DFT results

Pd (space group Fm-3m) by revTPSS -> elastic constant C33 242 GPa, elastic constant C44 91.8 GPa, elastic constant C66 91.8 GPa [measured: C44 = 71.73 GPa (cubic, single crystal, 300 K)]
α-GeS by r2SCAN+rVV10 -> volume 21 Å³ per atom [measured: volume = 20.54 Å³/atom (diffraction)]
triphylite (LiFePO4) by vdW-DF3-opt2 (remark: in its own antiferromagnetic order) -> net magnetic moment 0.0 μB per atom [measured: saturation moment per atom = 0.6286 μB (orthorhombic olivine, single crystal, in a saturating field, 5 K, pulsed-field magnetization)]
CoP2 (space group P21/c) by BEEF-vdW -> lattice constant a 5.558 Å, lattice constant b 5.563 Å, lattice constant c 5.627 Å, cell angle β 114.45 degrees [measured: a = 5.55, b = 5.54, c = 5.61 Å (powder, on the paper's own axes)]